[r²SCAN+rVV10] tetragonal Cu₂Zn₃Br₈ [P-4]: volume = 26.9 A^3/atom
[DFT (r2SCAN)] trigonal Sn₅As₆ [P-3m1], ISPIN = 1: volume = 24.3 A^3/atom
[DFT (r2SCAN)] orthorhombic ZnSc₂Se₄ [Pnma]: volume = 23.8 A^3/atom
[r²SCAN+rVV10] orthorhombic Nb₆I₁₃F [Aea2]: volume = 34.6 A^3/atom
[DFT (r2SCAN)] NiCu12Ga3 [P4/mmm]: volume = 11.9 A^3/atom
[DFT (r2SCAN)] Nb3Zn [P4/nmm]: volume = 17.2 A^3/atom
[r²SCAN+rVV10] triclinic ordered Zn₂Ga₀.₅Al₂.₅Se₆ [P1]: volume = 24.5 A^3/atom
[DFT (r2SCAN)] hexagonal Ta₆In₃C₄ [P-6m2]: volume = 14.8 A^3/atom
[r²SCANh] tetragonal ordered Ba₀.₁₂₅Ca₀.₈₇₅WO₄ [P-4]: volume = 13.4 A^3/atom
[DFT (r2SCAN)] hexagonal BaNbW₂N₆ [P6₃/mcm]: volume = 15.6 A^3/atom
[DFT (r2SCAN)] Mg2CdS3 [P3m1]: volume = 18.5 A^3/atom
[r²SCAN+rVV10] monoclinic K₁₉BaO(CN₂)₈F₃ [Cm]: volume = 18.0 A^3/atom
[DFT (PBEsol)] CdSnSe2 [Pnma]: volume = 27.1 A^3/atom
[DFT (r2SCAN)] tetragonal NiZrTe [P4/nmm]: volume = 21.9 A^3/atom
[DFT (r2SCAN)] monoclinic Li₂W₂O₇ [P2₁/c]: volume = 12.5 A^3/atom; vs lab value: Li2W2O7 (P-1): volume = 12.26 Å³/atom (diffraction)
[DFT (r2SCAN)] rhombohedral Mo₂B₉P₁₃ [R3m]: volume = 12.8 A^3/atom
[DFT (r2SCAN)] Ba2La7As3Se4S2 [I4/mmm]: volume = 29.7 A^3/atom
[DFT (r2SCAN)] orthorhombic Ni₅Pt₃ [Cmmm]: volume = 12.6 A^3/atom
[hybrid DFT (HSE06)] rhombohedral Ba₇Hf₆Nb₂O₂₄ [R-3m]: volume = 14.5 A^3/atom
[DFT (r2SCAN)] hexagonal Ta₂Ga₂C [P6₃/mmc]: volume = 15.4 A^3/atom
[DFT (r2SCAN)] tetragonal Nb₂Ru₅SiB₂ [P4/mbm]: volume = 12.5 A^3/atom
[DFT (r2SCAN)] monoclinic TlLuW₂O₈ [C2/c]: volume = 13.1 A^3/atom
[r²SCAN+rVV10] triclinic Tl₄TiS₄ [P-1]: volume = 25.0 A^3/atom
[DFT (r2SCAN)] orthorhombic Rb₃NbO₄ [Pnma]: volume = 21.7 A^3/atom
[DFT (r2SCAN)] tetragonal ZnInGaSnN₄ [P-42₁m]: volume = 13.5 A^3/atom
[DFT (r2SCAN)] rhombohedral RaAcS₂ [R-3m]: volume = 31.7 A^3/atom
[DFT (r2SCAN)] monoclinic Ni₈OSe₁₅ [Cm]: volume = 18.2 A^3/atom
[DFT (r2SCAN)] triclinic Rb₂PdGeO₄ [P-1]: volume = 17.2 A^3/atom
[r²SCAN+D4] hexagonal YCl₂ [P6₃/mmc]: volume = 25.9 A^3/atom
[DFT (PBEsol)] trigonal V₂C [P-3m1]: volume = 10.6 A^3/atom; vs lab value: V2C (Pbcn): volume = 10.99 Å³/atom (diffraction)
[DFT (r2SCAN)] orthorhombic CaTbGe₃ [Pmmn]: volume = 22.6 A^3/atom
[hybrid DFT (HSE06)] rhombohedral Al₁₁V₄O₂₄ [R3]: volume = 9.0 A^3/atom